compound, symmetry, method, heat of formation [eV/atom], observed
NiAs-type PtSb, "P63/mmc, No. 194", r2SCAN, -0.43, "formation enthalpy -105 kJ/mol (298.15 K, direct synthesis calorimetry)"
CuSc2Te4, Fd-3m, r2SCAN, -1.03, -
AgMg2InS4 (silver magnesium indium sulfide), "Cm, No. 8", r2SCAN, -1.09, -
AgCu8Be4AuSi4B2S20, "I-4, No. 82", r2SCAN, -0.61, -
K2Li2Cu3Ge2C6, P-3m1, PBEsol, -0.10, -
CoRh5V6O24 (cobalt rhodium vanadium oxide), "P1, No. 1", r2SCAN+U, -1.78, -
MgHf3B8 (magnesium hafnium boride), "Pmmm, No. 47", r2SCAN, -0.82, -
CaY6O6N2, "Fm-3m, No. 225", r2SCAN, -3.01, -
ScVCrSn, F-43m, r2SCAN, -0.33, -
Tl2CaSiO4, C2221, r2SCAN+rVV10, -2.26, -
cubic ruthenium(VIII) oxide, -, HSE06+D3, -0.38, RuO4 (phase not stated): formation enthalpy -239.3 kJ/mol
intermetallic Mg3Ta3W2Au4, "P4/mmm, No. 123", r2SCAN, -0.33, -